Calculated properties

Within HSE06, ZnPtO3 in R-3 is found to have a computed Eg (direct) of 3.46 eV and a computed band-gap energy (incl. SOC) of 3.32 eV. Within r2SCAN, LiAg3Bi2O6 in C2 is found to have a computed Eg (direct) of 1.45 eV. Within HSE06, Lu3BO6 in Cmc21 is found to have a computed Eg (direct) of 6.45 eV. Within r2SCAN, lithium thiogallate (LiGaS2) in I-42d is found to have a computed Eg (direct) of 3.63 eV. Measurements on LiGaS2 (Pna21) find a band gap of 3.93 eV (300 K, optical absorption). Within HSE06, barium sulfate (BaSO4) in C2/c is found to have a computed Eg (direct) of 7.75 eV, a ρ of 4.46 g/cc and a decomposition energy (negative if stable) of 40 meV per atom. Experiment gives BaSO4 (barite, Pnma) a density of 4.5 g/cm³ (pure). Within r²SCANh, AuAlO2 in R-3m is found to have a computed Eg (direct) of 2.74 eV, a ρ of 9.61 g/cc and a decomposition energy (negative if stable) of 14 meV per atom. scandium aluminate (ScAlO3) in R-3 was studied in HSE06, where its computed Eg (direct) equals 6.47 eV. Within HSEsol, vacancy-ordered double perovskite cesium zirconium chloride is found to have a computed Eg (direct) of 5.02 eV, a ρ of 3.35 g/cc and a decomposition energy (negative if stable) of -154 meV per atom. Measurements on Cs2ZrCl6 (Fm-3m) find a density of 3.33 g/cm³ (cubic). Measurements on Cs2ZrCl6 (Fm-3m) find an optical gap of 4.77 eV (nanostructure, UV-visible absorption onset). Within PBE, NaGeTaO5 in C2/c is found to have a computed Eg (direct) of 3.40 eV. Within r²SCAN+U, BaCaCo4O7 in P1 is found to have a computed Eg (direct) of 1.32 eV. LiMo3Se3 in Pmna was studied in HSE06, where its computed Eg (direct) equals 0.42 eV. TlYS2 in R-3m was studied in HSE06, where its computed Eg (direct) equals 3.25 eV. Ba2YAlO5 in P21/m was studied in r2SCAN, where its computed Eg (direct) equals 4.18 eV. alpha-MgH2 in P42/mnm was studied in HSE06, where its computed Eg (direct) equals 5.80 eV. LuHfTaO6 in C2/c was studied in HSE06, where its computed Eg (direct) equals 5.78 eV, its ρ equals 9.97 g/cc and its decomposition energy (negative if stable) equals 35 meV per atom. LiAsN2 in Pna21 was studied in HSE06, where its computed Eg (direct) equals 5.16 eV. NeTl2Ca3O4 in P-3m1 was studied in HSE06, where its computed Eg (direct) equals 2.69 eV. K2Ni3Te4 in R-3m was studied in HSE06, where its computed Eg (direct) equals 1.35 eV. Within HSE06, K2HfF6 in P-62m is found to have a computed Eg (direct) of 9.45 eV. Within HSE06, Rb3Mg2Cl2F9 in I4/mmm is found to have a computed Eg (direct) of 5.17 eV. Within HSE06, Mn2ScTaO6 in R3 is found to have a computed Eg (direct) of 4.22 eV. RbBrCl2 in P4/mmm was studied in HSE06, where its computed Eg (direct) equals 3.06 eV. Within PBE, K2NiP2 in Cmcm is found to have a computed Eg (direct) of 0.61 eV. Within HSE06, ruthenium ditelluride (RuTe2) in Pa-3 is found to have a computed Eg (direct) of 0.99 eV.